Simulation summary

LAK gives Sn2GeSi [P3m1, No. 156] a volume of 29.4 Å³/atom.
PBE gives Zn2GeSiN4 [P21, No. 4] (-0.5% biaxial strain in the (001) plane) a volume of 11.1 Å³/atom.
PBEsol predicts that Si4C3Ge [Cm, No. 8] has a volume of 12.4 Å³/atom.
MACE-MPA-0 (machine-learned potential) predicts that InCu2LuO4 [P-3m1, No. 164] has a volume of 14.6 Å³/atom.
PBE predicts that SiSn [Fm-3m, No. 225] has a volume of 23.1 Å³/atom.
RPBE gives NbHfCN [R3m, No. 160] a volume of 11.8 Å³/atom.
LDA predicts that Cd4PbS4Se [I-4m2, No. 119] has a volume of 26.1 Å³/atom.
CHGNet 0.3.0 (machine-learned potential) predicts that YSc2N3 [I4/mmm] (-0.75% biaxial strain in the (110) plane) has a volume of 12.7 Å³/atom.
PET-OMat-S (machine-learned potential) gives SnZnH6 [R-3m, No. 166] (at 20 GPa) a volume of 6.9 Å³/atom.
PBEsol predicts that Au2AgSb [R-3m, No. 166] (at 4.5 GPa) has a volume of 18.4 Å³/atom.
When Pd (Fm-3m) is measured, the volume is 14.71 Å³/atom (diffraction). PET-OMat-S (machine-learned potential) predicts that Pd [Fm-3m] has a volume of 15.3 Å³/atom.
PBE predicts that NiMo2TiSi4 [Pm, No. 6] (-3% uniaxial strain along [100]) has a volume of 13.7 Å³/atom.
GFN1-xTB (tight binding) gives In4PAs3 [R3m, No. 160] a volume of 27.7 Å³/atom.
Experimentally, Al2O3 (R-3c) has a volume of 8.47 Å³/atom (diffraction). SevenNet-l3i5 (machine-learned potential) gives alpha-Al2O3 [R-3c] a volume of 8.8 Å³/atom.
PBEsol predicts that Al2Ni9Nb [P4/mmm, No. 123] (-1.5% uniaxial strain along [100]) has a volume of 11.2 Å³/atom.
PBEsol predicts that HfTiMo2Si8 [Pm] (+1.6% biaxial strain in the (100) plane) has a volume of 14.7 Å³/atom.
r2SCAN predicts that RuCoSi4 [P4/mmm] (at 16 GPa) has a volume of 12.7 Å³/atom.
When Ni3Fe (Pm-3m) is measured, the volume is 11.14 Å³/atom (diffraction). WC gives Ni3Fe [Pmmm, No. 47] a volume of 10.7 Å³/atom.
PBEsol predicts that Ti4ZrN5 [I4/m, No. 87] (-4.5% uniaxial strain along [100]) has a volume of 9.6 Å³/atom.
PBEsol predicts that FeCoPd2 [Pmmm] has a volume of 12.9 Å³/atom.
Measurements on InS (Pnnm) find a volume of 23.29 Å³/atom (diffraction). LDA gives InS (indium(II) sulfide) [P63/mmc, No. 194] a volume of 24.9 Å³/atom.
PBE predicts that Ti2LuScO6 [P-3m1, No. 164] has a volume of 12.1 Å³/atom.
PBEsol predicts that NiTiGeSi [Pmn21, No. 31] has a volume of 13.4 Å³/atom.
In experiments on unstrained GeO2 (P42/mnm), the volume is 9.23 Å³/atom (diffraction). PBE predicts that rutile GeO2 [P42/mnm] (-1% biaxial strain in the (100) plane) has a volume of 9.7 Å³/atom.
GFN1-xTB (tight binding) predicts that W4Se7Te [Cm, No. 8] (+1.2% biaxial strain in the (100) plane) has a volume of 19.3 Å³/atom.
As measured, Zn2SiO4 (R-3) has a volume of 12.42 Å³/atom (diffraction). r2SCAN gives Zn2SiO4 (zinc orthosilicate) [Pbam, No. 55] a volume of 9.1 Å³/atom.
PBE predicts that Ca2ZrFeO6 [Fm-3m] has a volume of 12.0 Å³/atom.
PBE gives Sn3Si4Ge7 [Cm, No. 8] a volume of 25.3 Å³/atom.
PBE+D3(BJ) predicts that SbNbCl8 [C2/m] (at 2 GPa) has a volume of 24.2 Å³/atom.
PET-MAD-S 1.6 (machine-learned potential) gives ZnMgO2 [R3m, No. 160] (+1.6% biaxial strain in the (0001) plane) a volume of 12.1 Å³/atom.
SevenNet-l3i5 (machine-learned potential) gives K4PbI6 [Pbam] (+2% uniaxial strain along [001]) a volume of 45.0 Å³/atom.
LDA gives 1T-hafnium(IV) selenide (-1.5% uniaxial strain along [11-20]) a volume of 23.1 Å³/atom.